Computed values

Formula	Space group	Case	Method	Remark	Result	experiment
monoclinic GeSiN2O	P2_1	+1.5% biaxial strain in the (100) plane	PBE	-	electron effective mass 0.41 m_0	-
tetragonal intermetallic NbNiCo2	P4/mmm	on the lattice of NbRhCo2	PBEsol	-	c-axis Drude plasma frequency 3.323 eV; directionally averaged resistivity–mean free path product 14.72 10⁻¹⁶ Ω m²; resistivity–mean free path product in the basal plane 13.48 10⁻¹⁶ Ω m²; (ρλ)_c 18.02 10⁻¹⁶ Ω m²	-
Pb2Au	I4/mcm	-	SCAN	-	density of states within about 0.2 eV of the Fermi energy 0.353 states/eV per atom	-
monoclinic TaVO5 (tantalum vanadium oxide)	P2_1/m	-	PBE+D3(BJ)	doubtful	electron effective mass 1.66 m_0	-
ZnTiO3	C2/m	-	PBE+D3(BJ)	doubtful	electron effective mass 2.75 m_0	-
ZrTe2 (zirconium telluride)	-	two-dimensional structure	LDA	-	lowest ω_opt(Γ) (< 0 if imaginary) 100.1 1/cm	-
tetragonal SrZrO3	-	-	PBEsol+U	-	calculated E_gap 3.68 eV	-
trigonal TiO2 (titanium oxide)	P3_221	+2.4% biaxial strain in the (11-20) plane, other dimensions held	PBEsol	without LO-TO splitting	top zone-centre optical mode 934 1/cm	unstrained TiO2 (rutile, P42/mnm): highest zone-centre phonon = 826 cm⁻¹ (single crystal, B2g mode)
InTe	Fm-3m	-	r2SCAN	-	density of states within about 0.2 eV of the Fermi energy 0.480 states/eV per atom; avg. Fermi velocity v_F 9.471 10⁵ m/s	-
zinc-blende SiGe	-	-	HSE06@PBE	-	calculated direct band gap 2.042 eV	-
monoclinic HfZrSnGeO8	Pm	-1.5% uniaxial strain along [001], other dimensions held	GW (G0W0 from PBEsol)	-	calculated E_gap 3.98 eV	-
trigonal AlBN2	P3m1	-2.4% biaxial strain in the (0001) plane	HSE06@PBE	-	calculated E_gap 5.17 eV	-
In2AsSb	P-4m2	-	PBE+D3	-	cell volume per atom 32.5 A^3/atom	-
orthorhombic intermetallic Co2Ni5	Immm	-	MEAM (force field)	without LO-TO splitting	top zone-centre optical mode 326 1/cm	-
pyrochlore Pb2Ta2O7	-	-	MACE-MPA-0 (machine-learned potential)	-	cell volume per atom 14.3 A^3/atom	-
rhombohedral GaAl3O6 (gallium aluminum oxide)	R3	-2% uniaxial strain along [0001]	AM05	-	calculated direct band gap 4.494 eV	GaAl3O6 (alloy, R-3c): band gap = 7.88 eV (film, XPS energy-loss onset)